Simulation summary

When EuB6 (Pm-3m) is measured, the saturation moment per atom is 1 μB (cubic hexaboride).
Q: What does GGA-PBEsol give for cubic EuB6 (space group Pm-3m)?
A: The magnetic moment per atom is 0.97 μ_B/atom.

Task: estimate the r2SCAN0 result for ZnCo2O4 (space group Fd-3m).
Answer: formation energy -1.66 eV/atom

Q: What does r2SCAN+rVV10, corrected for spin-orbit coupling give for monoclinic Bi7O5F11 (space group C2)?
A: The formation energy is -2.10 eV/atom.

Measurements on MnFe2Si (Fm-3m) find an ordered moment of 2.3 μB (L2_1 full Heusler, for Mn, neutron diffraction).
Q: What does MS2 give for cubic MnFe2Si (space group Fm-3m)?
A: The Fe spin moment is 1.04 μ_B and the Mn spin moment is 2.14 μ_B.